Calculated properties

compound, symmetry, case, method, remark, theoretical energy gap [eV], experiment
CdZnTe2, P-4m2, -, PBE+rVV10L, -, 0.9, -
Ag₂CuAl₂, Immm, -, revPBE+D3(BJ), -, 0.0, -
BaBi2Cl8, C2/m, -, PW91, -, 2.7, -
FeGa₃(100) surface, P4₂/mnm, d_slab = 12.4 Å, vdW-DF-cx, doubtful, 0.0, -
1T-SnSe₂, P3̄m1, "atomically thin sheet, 4L", r2SCAN+rVV10, -, 0.8, "bulk SnSe2 (trigonal, P-3m1): band gap 0.97 eV (indirect)"
Ta2GeSi3, Amm2, -, DFT-PBEsol, -, 0.0, "TaGe0.5Si1.5 (alloy): band gap 0 eV (metallic, no gap)"
HfNbAlC, P-3m1, -, DFT-PBE, -, 0.0, -
ZrHfO4, I-4m2, -, DFT-HSE06, -, 5.7, -
B3 AlAs(110) surface, -, d_slab = 16.2 Å, DFT-HSE06, -, 1.7, "bulk AlAs (zincblende, F-43m): band gap 2.13 eV (300 K, indirect)"
Nb₂As₃P, Cm, -, rev-vdW-DF2, -, 0.0, -
MgZnO₂(010) surface, Cm, d_slab = 5.0 Å, optB88-vdW, -, 2.2, "Mg0.5Zn0.5O (alloy): band gap 4.5 eV (film, metastable solid solution)"
In₂SeS(100) surface, Pmn2₁, d_slab = 6.1 Å, HSE06@PBE, -, 1.4, -
LaLuO₃, P3m1, -, HSE06@PBE, -, 6.0, "LaLuO3 (Pnma): optical gap 5.6 eV (at an unstated temperature, on a single crystal)"
Bi₃SbTe₆, Cm, "atomically thin sheet, 1-layer", HSE03, -, 1.2, -
LaNiBP, P4/nmm, -, DFT-r2SCAN, -, 0.0, -
YGaO₃(001) surface, C2/m, d_slab = 6.0 Å, DFT-PBE, -, 2.2, -
PdAu(101̄0) surface, R3̄m, d_slab = 5.7 Å, DFT-PBE, -, 0.0, -
wurtzite GaN(101̄0) surface, P6₃mc, d_slab = 11.2 Å, PBE0@PBE, -, 3.3, "bulk GaN (wurtzite, P63mc): band gap 3.42 eV"
hexagonal Na3Bi, P63/mmc, -, DFT-HSE06, -, 0.2, "Na3Bi (6-layer polytype, P63/mmc): band gap 0.07 eV (film, 3 layers, 4.5 K, scanning tunnelling spectroscopy)"
wurtzite CdS, P63mc, "(10-10) surface, 10.9 Å film", HSE06@PBE, -, 2.3, "bulk CdS (greenockite, P63mc): band gap 2.4 eV"
fluorite CdF₂, -, -, HSE06@PBE, -, 5.1, band gap 8.0 eV (approximate value)
BaSrF4, R-3m, -, HSE06@PBE, -, 8.6, -
ReSTe(001) surface, F4̄3m, d_slab = 10.2 Å, PBE+rVV10L, -, 0.0, -
CsRbCl2, P4/mmm, "(110) surface, 13.5 Å film", HSE06@PBE, -, 5.8, -
LiSr₂Ge₃(010) surface, Pnnm, d_slab = 11.7 Å, DFT-r2SCAN, -, 0.0, -
Bi₄ZnCdS₈, I4̄, -, PBE0@PBE, "doubtful: the step to a band edge, which was taken from another method's bands, may not hold here", 2.4, -
monoclinic ZrO₂(001) surface, P2₁/c, d_slab = 10.6 Å, DFT (LDA), -, 3.8, bulk ZrO2 (P21/c): band gap 5.5 eV
Zn2GeSiN4, P21, -, DFT-r2SCAN, -, 3.2, -
Ni₃IrGe₂Si₂, I4mm, -, RPBE, -, 0.0, -
GaAlNP(112̄0) surface, P3m1, d_slab = 7.0 Å, WC, -, 1.1, -
TiCrP(101̄0) surface, P6̄2m, d_slab = 11.1 Å, DFT (LDA), doubtful, 0.0, -
Al₄B₂P₅N, P1, -, DFT-PBE, -, 1.1, -